Task: estimate the BLYP result for wolframite-type MgWO4 (P2/c) (remark: without LO-TO splitting).
Answer: highest Γ-point phonon frequency 866 cm⁻¹
In experiments on it, the highest zone-centre phonon is 916.8 cm⁻¹ (wolframite, 298 K, highest Raman-active mode, Ag; infrared modes not listed, Raman spectroscopy).

Task: estimate the r2SCAN result for SnCs2I6 double perovskite (remark: without LO-TO splitting).
Answer: highest Γ-point phonon frequency 158 cm⁻¹

Q: What does LDA give for TmPO4 (I41/amd, no. 141) (remark: without LO-TO splitting)?
A: The highest Γ-point phonon frequency is 1076 cm⁻¹.
In experiments on TmPO4 (I41/amd), the highest zone-centre phonon is 1065 cm⁻¹ (single crystal, 295 K, polarised Raman scattering).

Q: What does r2SCANh give for delafossite CuLaO2 (R-3m, no. 166) (remark: without LO-TO splitting)?
A: The highest Γ-point phonon frequency is 657 cm⁻¹.
As measured, it has a highest zone-centre phonon of 652 cm⁻¹ (3-layer polytype, powder, Raman).